Calculated properties

Formula, Space group, Case, Theory, Remark, Energy of formation [eV/atom], measured
Na2CoGeO4, Pmn21, FM, PBEsol, -, -1.5, -
fluorite-type SiO2, -, -, PBEsol+D3(BJ), doubtful: it includes the strain energy of another functional's geometry, -1.8, "SiO2 (P3121): formation enthalpy -910.9 kJ/mol (298 K, Kubaschewski thermochemical tables)"
Cu3Al, Pmmn, -, WC, doubtful: it includes the strain energy of another functional's geometry, -0.2, Cu3Al (phase not stated): formation enthalpy -16.8 kcal/mol (298 K)
PbSi2Ge3, C2221, -, PW91, doubtful: it includes the strain energy of another functional's geometry, 0.1, -
SnMoS4, P-6m2, -, PET-OMat-S (machine-learned potential), doubtful: it includes the strain energy of another functional's geometry, -0.4, -
ordered Ga1.5Al0.5O3, R3, -, PW91, doubtful: it includes the strain energy of another functional's geometry, -2.1, -
RuCo2NiSi8, P4/mmm, -, LDA, doubtful: it includes the strain energy of another functional's geometry, -0.5, -
La2TiGaO6, P4/mmm, -, PBEsol, -, -3.0, -
In3AlAs3Bi, Amm2, -, PBEsol, -, -0.1, -
TiMnGa2, Cmmm, -, PET-OMat-S (machine-learned potential), -, -0.3, -
Li2AuSn, F-43m, -, PBEsol, -, -0.6, -
ScAlSi2O7, C2, -, PBE, doubtful: it includes the strain energy of another functional's geometry, -3.0, -
TiMo4Te6Se4, P3m1, -, vdW-DF-cx, -, -0.3, -
Bi2Se, I41/amd, -, PET-OMAD-S (machine-learned potential), -, -0.2, -
CsNaO8I2, R-3m, -, revPBE+D3(BJ), -, -0.4, -
Hf6AlSiC4, P-6m2, -, WC, -, -0.9, -
trigonal Mg3As2, -, -, vdW-DF-C09, -, -0.6, "Mg3As2 (phase not stated): formation enthalpy -440 kJ/mol (298 K, Knudsen effusion mass spectrometry)"
WTaCSi, R3m, -, SevenNet-l3i5 (machine-learned potential), -, -0.3, -
InGaSe3, P63/mmc, -, PBEsol, -, -0.4, -
Bi2WO6, Aea2, -, r2SCAN, doubtful: it includes the strain energy of another functional's geometry, -1.8, "Bi2WO6 (Pca21): formation enthalpy -1441 kJ/mol, or -1.659 eV/atom (oxide-melt solution calorimetry)"
NiCuIn, P3m1, -, PBEsol, -, 0.0, -
Cr2SSe, P4mm, -, rev-vdW-DF2, -, -0.4, -
InGaSSe, P3m1, -, vdW-DF-cx, doubtful: it includes the strain energy of another functional's geometry, -0.6, -
alpha-Pb3SO6, -, -, r²SCAN+rVV10, doubtful: it includes the strain energy of another functional's geometry, -1.6, formation enthalpy -334.4 kcal/mol (298 K)